Computed values

formula & space group & system & theory & mean atomic volume [A^3/atom] & measured \\
\hline
In$_2$GaBN$_4$ & Cm, No. 8 & at 2 GPa & GGA-PBE & 12.2 & - \\
rocksalt hafnium nitride & - & - & TPSS & 11.6 & volume 11.53 Å³/atom (diffraction) \\
rocksalt magnesium sulfide & - & - & SevenNet-l3i5 (machine-learned potential) & 17.9 & volume 17.61 Å³/atom (diffraction) \\
Ge2Ga2Te5 & P-3m1 & - & rVV10 & 28.5 & - \\
B20 cobalt monogermanide & - & at 4 GPa & WC & 11.8 & - \\
ZrSiGe$_2$ & P3m1, No. 156 & - & GGA-PBEsol & 24.8 & - \\
Co6PtNi & P4/mmm & - & GGA-PBEsol & 11.1 & - \\
γ-silicon nitride & - & (001)-plane biaxial strain: -0.8% & GGA-PBEsol & 8.2 & unstrained Si3N4 (P63/m): volume 10.39 Å³/atom (200 K, diffraction) \\
GeSi7 & P-4m2 & - & DFT-LDA & 20.0 & - \\
SnPbSeTe & P4/mmm, No. 123 & [110] axis strained uniaxially by -1% & DFT-LDA & 28.9 & - \\
wurtzite magnesium telluride & - & - & GGA-PBEsol & 33.4 & volume 33.00 Å³/atom (diffraction) \\
distrontium cuprate & Immm, No. 71 & [010] axis strained uniaxially by +0.75% & GGA-PBE & 14.9 & unstrained Sr2CuO3 (Immm): volume 14.54 Å³/atom (diffraction) \\